Bi₄Te₂O₉Br₂ (P4mm, #99) by r2SCAN+rVV10 (remark: without LO-TO splitting) => highest phonon wavenumber at q = 0 (without LO–TO splitting) 768 cm-1
B2O3 (P61) by DFT-r2SCAN (remark: without LO-TO splitting) => highest phonon wavenumber at q = 0 (without LO–TO splitting) 1276 cm-1
Ca₂GaGeN (P2₁/m, #11) by DFT-r2SCAN (remark: without LO-TO splitting) => highest phonon wavenumber at q = 0 (without LO–TO splitting) 661 cm-1
NaNbB2O6 (Cc) by r2SCAN+rVV10 (remark: without LO-TO splitting) => highest phonon wavenumber at q = 0 (without LO–TO splitting) 1407 cm-1
TlAgTe (Pnma, #62) by DFT-r2SCAN (remark: without LO-TO splitting) => highest phonon wavenumber at q = 0 (without LO–TO splitting) 128 cm-1
SbSeI (C2/m) by DFT-r2SCAN (remark: without LO-TO splitting) => highest phonon wavenumber at q = 0 (without LO–TO splitting) 208 cm-1; vs observed: SbSeI (Pnma): highest zone-centre phonon 206 cm⁻¹ (film, Raman scattering)
Sc₂WO₆ (P2₁2₁2₁, #19) by DFT-r2SCAN (remark: without LO-TO splitting) => highest phonon wavenumber at q = 0 (without LO–TO splitting) 845 cm-1
KY₂CuS₄ (Cmcm, #63) by r2SCAN+rVV10 (remark: without LO-TO splitting) => highest phonon wavenumber at q = 0 (without LO–TO splitting) 344 cm-1